NaAlSi [P4/nmm, #129] by LDA → formation energy -0.09 eV per atom
Zr₃VO [Cmcm, #63], FM state by LDA (remark: doubtful: it includes the strain energy of another functional's geometry) → formation energy -1.14 eV per atom
Ti₂Cu₃ [P4/nmm, #129] by MS-PBEl (remark: doubtful: it includes the strain energy of another functional's geometry) → formation energy -0.16 eV per atom [experiment: formation enthalpy -46.8 kJ/mol, or -0.09701 eV/atom (calorimetry)]
Ni₂CuIn₂ [P3m1, #156] by r2SCAN-L → formation energy -0.07 eV per atom
PbZn5Se6 [P3m1] by r2SCAN → formation energy -0.75 eV per atom
Mg₆Ni₂Ag [P3̄m1, #164] by MACE-MPA-0 (machine-learned potential) → formation energy -0.08 eV per atom
HfCoIn₅ [P4/mmm, #123] by r2SCAN+rVV10 → formation energy -0.09 eV per atom
Na₄Y₂ScInS₈ [C2/m, #12] by PBEsol → formation energy -1.62 eV per atom
GeC [R3m, #160] by HSE06 → formation energy 0.35 eV per atom
CuCoPtPd [Pmmm, #47] by PET-OMat-S (machine-learned potential) → formation energy -0.01 eV per atom
La₃Cu₂Li₄ [C2/m, #12] by PBEsol → formation energy 0.05 eV per atom
Mg₂Sn₂Se₃Te [Amm2, #38] by HSE06 (remark: doubtful: it includes the strain energy of another functional's geometry) → formation energy -0.64 eV per atom
In₃B₃PSb₅ [Pmm2, #25] by PBEsol → formation energy 0.62 eV per atom
In₃AlAs₂Sb₂ [P3m1, #156] by HSE06 (remark: doubtful: it includes the strain energy of another functional's geometry) → formation energy -0.28 eV per atom
HgCdSeTe [P-4m2] by LAK (remark: doubtful: it includes the strain energy of another functional's geometry) → formation energy -0.36 eV per atom
ScGaO₃ [R3̄, #148] by MACE-MPA-0 (machine-learned potential) → formation energy -2.73 eV per atom
TiMn₂In [P4/mmm, #123] by MACE-MPA-0 (machine-learned potential) → formation energy -0.02 eV per atom
GdRu₂GeC [Cmcm, #63] by PET-OMat-S (machine-learned potential) → formation energy -0.47 eV per atom
TaCrIr₆ [P4/mmm, #123] by SevenNet-l3i5 (machine-learned potential) → formation energy -0.45 eV per atom
Gd₂Ti₂O₇ [C2/m, #12] by PBEsol → formation energy -3.39 eV per atom [experiment: Gd2Ti2O7 (Fd-3m): formation enthalpy -3823 kJ/mol (high-temperature oxide melt solution calorimetry)]
Pd₂Se₃ [Cmcm, #63] by r2SCAN (remark: doubtful: it includes the strain energy of another functional's geometry) → formation energy -0.34 eV per atom
IrGa₄Al [I4/mcm, #140] by N12 → formation energy -0.41 eV per atom
CrCu5 [Cm] by HSE06 → formation energy 0.06 eV per atom
Tl₂PdF₃I [Amm2, #38] by PBEsol → formation energy -1.26 eV per atom
TaMoSi₂ [R3̄m, #166] by PET-MAD-S 1.6 (machine-learned potential) → formation energy 0.11 eV per atom
W₃Co₂Al₃ [P6̄2m, #189] by HSE06 → formation energy 0.24 eV per atom
Y₂TiCu₆ [P6/mmm, #191] by HSE06 (remark: doubtful: it includes the strain energy of another functional's geometry) → formation energy -0.02 eV per atom
YbH4P2 [I41/amd] by r2SCAN → formation energy -0.40 eV per atom
Nb₃TiSi₂Sn₂ [P3m1, #156] by r2SCAN → formation energy -0.29 eV per atom
CdGeTeO₆ [P3̄1m, #162] by MS0 (remark: doubtful: it includes the strain energy of another functional's geometry) → formation energy -1.23 eV per atom
AsSF [P21] by rVV10 → formation energy -1.07 eV per atom
MoPt7 [I4/mmm] by SCAN (remark: doubtful: it includes the strain energy of another functional's geometry) → formation energy -0.18 eV per atom